Calculated properties

Formula & Symmetry & System & Method & Remark & Result & experiment \\
\hline
In3Ga2As2Sb3 & C2 & N substituting for As (next to 4 In), 1 in 6 & DFT-HSE06 & - & calculated gap between filled and empty levels 0.000 eV & - \\
Mn₂Fe₃Pt₂Ni₃(110) surface & P4mm, No. 99 & 5.5 Å film & r2SCAN+rVV10 & not the ground state; doubtful & density of states within about 0.2 eV of the Fermi level 0.585 states/eV per atom; spin polarisation near the Fermi level -32.68 % & - \\
Si & P2₁/m, No. 11 & neutral vacancy (VSi) (site 1 of 9), 36-atom cell, from the pure elements & optPBE-vdW & doubtful: it includes the strain energy of another functional's geometry & formation energy 2.04 eV & - \\
CsIBr₂(112̄0) surface & R3̄m, No. 166 & 16.1 Å film & r2SCAN+SOC & - & calculated band gap 2.07 eV & - \\
Sr₂RhNi₃Sb₄ & C222, No. 21 & Cu at the Ni position (CuNi) (4-fold site), 1 in 9 & DFT-r2SCAN & - & density of states within about 0.4 eV of the Fermi level 0.559 states/eV per atom & - \\
Zr₂Zn₃Al₃ & Pmmm, No. 47 & - & DFT-r2SCAN & - & density of states within about 0.4 eV of the Fermi level 0.266 states/eV per atom & - \\
Cs2SnCl3Br & I4mm & (100) surface, 8.2 Å film & DFT-HSE06 & - & calculated smallest direct gap 2.880 eV & - \\
Mo3WAu8 & Imm2 & - & EAM (force field) & - & shear modulus (Hill average) 29.94 GPa; Young's modulus (Hill average) 84.39 GPa; highest zone-centre vibration of the computed cell 160.1 cm⁻¹; energy of mixing from MoAu2 and WAu2 in the Cmcm structure 1.507 meV/atom; Poisson's ratio (Hill average) 0.409; longitudinal speed of sound in a polycrystal 3.464 km/s & - \\
Mn & Pm3̄n, No. 223 & - & SevenNet-l3i5 (machine-learned potential) & - & volume 11.1 Å³ per atom & Mn (I-43m): volume = 12.20 Å³/atom (diffraction) \\
Fe₆AlGe & P6̄m2, No. 187 & Co at the Fe position (CoFe) (site 1 of 2), 1 in 18 & DFT-HSE06 & - & density of states within about 0.4 eV of the Fermi level 0.375 states/eV per atom; spin polarisation near the Fermi level -33.44 %; net spin moment of the cell 48.31 μB; largest spin moment on one atom 2.964 μB & - \\
Mg₂CrRh₅B₂ & P4/mbm, No. 127 & C at the B position (CB), 1 in 8 & DFT-r2SCAN & not the ground state & lattice constant a 9.390 Å; lattice constant c 2.898 Å; mean distance from the doped site to its 6 nearest neighbours 2.124 Å; change in volume per atom -0.091 % & - \\
KSrRhH₆(110) surface & F4̄3m, No. 216 & 5.4 Å film & HISS & - & ionization energy 6.05 eV & - \\
LaCN₂F & Cmcm, No. 63 & Ti at the La position (TiLa), 1 in 6 & DFT (LDA) & - & net spin moment of the cell 0.999 μB; largest spin moment on one atom 0.908 μB & - \\
TaCr₂ & Fd3̄m, No. 227 & - & DFT-HSE06 & - & density of states within about 0.4 eV of the Fermi level 0.606 states/eV per atom & - \\
Hf₃TaRh₂ & P4/mmm, No. 123 & - & PBEsol+DMFT & - & largest lasting moment of a d shell in the paramagnet 0.000 μB; largest instantaneous moment of a d shell 1.229 μB; mass enhancement of the quasiparticles 1.025 & - \\
Sr₂TiOsO₆ & Fm3̄m, No. 225 & neutral Os vacancy defect (VOs), 40-atom cell & DFT-PBEsol & - & density of states within about 0.4 eV of the Fermi level 0.452 states/eV per atom & - \\